| Formula | Symmetry | System | Method | Remark | Result | experiment |
|---|---|---|---|---|---|---|
| monoclinic Zn2GeAs3 | Cm | with the lattice vectors of Zn2SnAs3 | MVS | - | electronic DOS in a window of about ±0.2 eV centered on the Fermi energy 0.464 states/eV per atom | - |
| rhombohedral GeSi7 | R-3m | ε_biax = +2.4% in the (0001) plane | DFT (PBEsol) | - | volume 22.5 A^3/atom | - |
| cubic BiRuPb2O6 | Fm-3m | - | HSE06 hybrid DFT | - | magnetic moment 0.30 μB/atom | - |
| rhombohedral PbMo3Nb3Ge | R3 | [0001] axis strained uniaxially by +2% | PET-OMat-S (machine-learned potential) | - | E_strain 3.679 meV/atom; σ_uniaxial (tensile > 0) 3.470 GPa | - |
| tetragonal ScLiK2Br6 | P4/mbm | - | r2SCAN meta-GGA | - | hole conductivity effective mass (directional harmonic mean) 1.084 m_0; optical transition energy (median) 8.344 eV; energy per atom referenced to the I4/m atomic arrangement 49.72 meV/atom | - |
| rhombohedral ZnHg3Se2Te2 | R3m | with the lattice vectors of Cd3ZnSe2Te2 | DFT (PBEsol) | - | Hill-averaged shear modulus GH 15.40 GPa; VRH Young's modulus 42.07 GPa; elastic stiffness c11 76.69 GPa; elastic stiffness c12 41.22 GPa; elastic stiffness c13 37.49 GPa; elastic stiffness c33 84.63 GPa | - |
| CaO | Pm-3m | - | MACE-MPA-0 (machine-learned potential) | - | volume 12.7 A^3/atom | CaO (Fm-3m): volume = 13.95 Å³/atom (298 K, diffraction) |
| hexagonal CdNiLa | P-62m | with the lattice vectors of LaNiIn | r2SCAN meta-GGA | - | average nearest-neighbour interatomic distance 2.881 Å; ⟨d⟩ from the Cd site to its 12 NNs 3.147 Å | - |
| orthorhombic SiZr2N | Immm | - | MACE-MPA-0 (machine-learned potential) | - | bulk modulus 177 GPa | - |
| monoclinic ZnSb2O6 | C2/m | P = 15 GPa | DFT (PBEsol) | - | me* 0.23 m_0 | - |
| CuAl2-type In2Ag | - | +1.5% strain along [001], no Poisson relaxation | PET-MAD-S 1.6 (machine-learned potential) | - | E_strain 1.343 meV/atom; σ_uniaxial (tensile > 0) 1.249 GPa | - |
| orthorhombic ZnMgPb2S4 | Pmmm | with the lattice vectors of Pb2MgZnSe4 | r2SCAN meta-GGA | - | electronic DOS in a window of about ±0.2 eV centered on the Fermi energy 0.101 states/eV per atom | - |
| trigonal Al3PtTiTa | P-3m1 | P-3m1 ordering, 62% unlike pairs | rSCAN | doubtful: it includes the strain energy of another functional's geometry | energy per atom referenced to the P63mc atomic arrangement -7.575 meV/atom | - |
| monoclinic RuLaGeSi | P21/m | - | HSE06 hybrid DFT | - | electronic DOS in a window of about ±0.2 eV centered on the Fermi energy 0.299 states/eV per atom; Hill-averaged shear modulus GH 65.38 GPa; VRH Young's modulus 166.7 GPa; Poisson's ratio (Hill) 0.275; polycrystalline longitudinal elastic wave velocity vl 5.384 km s⁻¹; polycrystalline transverse sound velocity 3.000 km s⁻¹ | - |
| YbI2 | Pnnm | +1.8% shear strain between [001] and [100] | HSE06+BSE | - | R at 589 nm 14.23 %; index of refraction at 589 nm 2.212 | - |
| MnB2GeO6 | R-3 | spins alternating (10-11) planes | HISS | - | max. atomic spin moment ms 4.533 Bohr magnetons; energy difference ΔE with respect to the ferromagnetically initialised state -0.77 meV per Mn atom | - |